Simulation summary

crystal	symmetry	system	theory	result	experiment
bixbyite-type iron sesquioxide	-	-	PBEsol+DMFT at 600 K with no U on the anions	optical absorption edge of the insulator at α = 5 μm⁻¹ from dynamical mean-field theory 3.3 eV; absorption coefficient at a wavelength of 633 nm from dynamical mean-field theory 0.0 per μm; reflectivity at 633 nm (DMFT) 11 %; computed paramagnetic bandgap E<sub>g</sub> in the dynamical mean-field theory optics calculation 3.1 eV; solar-weighted absorptance of a 200 nm layer from dynamical mean-field theory 3.6 %	band gap 1.9 eV (β)
CuGa<sub>3</sub>Tb<sub>3</sub>	C2/m	-	r2SCAN meta-GGA	ρ(300 K) 87.0 uOhm cm	-
ordered Hf<sub>0.25</sub>Ti<sub>0.75</sub>	P6<sub>3</sub>/mmc	-	G₀W₀@r2SCAN	excited-electron lifetime at 2 eV from one-shot GW 2.49 fs; G0W0 electron inelastic mean free path at 2 eV 0.6 nm; G0W0 electron inelastic mean free path at 5 eV 0.3 nm; τ<sub>h</sub> at 2 eV (G₀W₀) 3.1 fs; inelastic scattering length of holes at 2 eV in the G0W0 approximation 0.8 nm	-
LiZn2InTe4	I-42m	(001) surface	r2SCAN+rVV10	specific surface energy 0.50 J m-2	-
HoRuSi	Pnma	-	r2SCAN meta-GGA	ρ<sub>calc</sub> 9.28 g/cc; decomposition energy ΔE<sub>d</sub> (compound minus competing phases) -22 meV/atom; DOS at E<sub>F</sub> 0.74 per eV per atom	-
CrSbO<sub>4</sub> (chromium antimonate)	Cmmm	-	Boltzmann equation in r2SCAN+U	coherence fraction κ<sub>C</sub>/κ<sub>L</sub> at 300 K (r2SCAN+U, BTE) 0.32 %; mean fractional linewidth ⟨Γ/ω⟩ at T = 300 K from the r2SCAN+U phonon Boltzmann equation 0.59 %	-
Co<sub>3</sub>Nb<sub>2</sub>Si	P6<sub>3</sub>/mmc	-	r2SCAN meta-GGA	root-mean-square band velocity at E<sub>F</sub> 1.69 10⁵ m/s; a-axis plasma energy ħω_p 2.28 eV; b-axis plasma energy ħω_p 2.28 eV; Drude plasma frequency for E ∥ c 2.65 eV	-
Au<sub>8</sub>Cu<sub>2</sub>Li	C2/m	-	r2SCAN+rVV10	ρ<sub>calc</sub> 16.25 g/cc; decomposition energy ΔE<sub>d</sub> (compound minus competing phases) 18 meV/atom; crystal binding energy relative to isolated atoms 3.76 eV atom⁻¹; DOS at E<sub>F</sub> 0.26 per eV per atom	-
AlS<sub>4</sub>Y<sub>5</sub>	I4/m	(001) facet	r2SCAN meta-GGA	specific surface energy 0.70 J m-2	-
ZB indium(III) phosphide	-	-	G₀W₀@r2SCAN (with r2SCAN's spin-orbit coupling added)	computed energy of the minimum direct gap above E<sub>g</sub> in G₀W₀ with SO coupling 0.00 eV	-
AlGe<sub>3</sub>Y<sub>2</sub>	Pnma	-	linear response in r2SCAN	electron-phonon coupling constant λ 0.75	-
AlFe<sub>4</sub>Ge	F-43m	(111) facet	r2SCAN meta-GGA	specific surface energy 1.37 J m-2	-
AuLaSb<sub>2</sub>	P4/nmm	-	r2SCAN meta-GGA	net magnetic moment μ 0.00 μB/atom	-
ordered Ge<sub>0.25</sub>Si<sub>0.75</sub>O<sub>2</sub>	P3<sub>2</sub>21	-	HSE06 hybrid DFT	computed smallest direct gap 6.99 eV; computed E<sub>g</sub>^SOC 6.94 eV; ρ<sub>calc</sub> 2.97 g/cc; decomposition energy ΔE<sub>d</sub> (compound minus competing phases) 16 meV/atom	-
LiS<sub>8</sub>Sn<sub>4</sub>	R-3m	-	r2SCAN+rVV10	net magnetic moment μ 0.00 μB/atom	-
CsSe<sub>3</sub>Te	P2<sub>1</sub>/c	(10-2) facet	r2SCAN+rVV10	VBM depth below vacuum 3.54 eV	-
ZrMn4Ga4Al4	I4/mmm	(101) surface	r2SCAN meta-GGA	specific surface energy 1.47 J m-2	-
Lu<sub>2</sub>Si<sub>2</sub>O<sub>7</sub> (lutetium disilicate)	P4<sub>3</sub>2<sub>1</sub>2	-	r2SCAN meta-GGA	phonon mean free path at 50% cumulative lattice thermal conductivity at 600 K (BTE, r2SCAN) 26.9 nm; isotropic average of the lattice thermal conductivity tensor at 600 K without isotopic disorder (phonon Boltzmann equation, r2SCAN meta-GGA) 3.41 W/m-K; Γ<sub>4ph</sub>/Γ<sub>total</sub> of heat-carrying phonons at 600 K (r2SCAN, BTE) 8.0 %	-
HoPt<sub>2</sub>	Fd-3m	-	r2SCAN meta-GGA	V/N 18.4 Å³ per atom	volume 18.19 Å³/atom (diffraction)
ZrTa2N	P4/nmm	-	r2SCAN meta-GGA	⟨ε<sub>2</sub>^inter⟩ (λ = 800–2500 nm) 42.8; average 700–1350 nm optical absorption per particle volume for a small spherical nanoparticle in water 4.2 μm² per μm³; average 400–700 nm optical absorption per particle volume for a small spherical nanoparticle in water 19.7 μm² per μm³	-
MgSeO3	Pnma	-	r2SCAN meta-GGA	ΔH<sub>f</sub> -1.75 eV atom⁻¹	MgSeO3 (amorphous): formation enthalpy -892.22 kJ/mol (298 K)
ordered LiSn<sub>0.5</sub>Ge<sub>0.5</sub>S<sub>2</sub>	Cm	-	r2SCAN meta-GGA	energy separation to the next conduction band at the CBM 1.47 eV; minimum splitting between the top two valence bands near the VBM 0.68 eV; minimum eigenvalue of the hole effective-mass tensor 0.31 m_0; m<sub>h</sub>* along the heaviest direction 5.69 m_0; depth of the highest opposite-spin valence state below the valence band maximum 0.00 eV; VB1–VB2 splitting at the VBM 0.92 eV	-
ordered Mg<sub>0.75</sub>Cd<sub>0.25</sub>O	Pmn2<sub>1</sub>	(010) facet	r2SCAN meta-GGA	VBM depth below vacuum 5.71 eV	-
Ag<sub>4</sub>Si<sub>2</sub>Sr	Cmmm	-	r2SCAN meta-GGA	energy width of the hyperbolic regime 0.00 eV; CIE 1976 a,b chroma 2; lightness index L* 77; a* 0.00; b* 2; minimum plasma frequency over polarization directions 5.37 eV	-